Computed values

## 1T-platinum(IV) selenide
PBE+D3(BJ) results
cell volume per atom: 19.8 Å3/atom
expt.: volume 20.18 Å³/atom (diffraction)

## rhombohedral Co₂PF (space group R-3m, No. 166), at 6 GPa
DFT-PBEsol results
cell volume per atom: 9.7 Å3/atom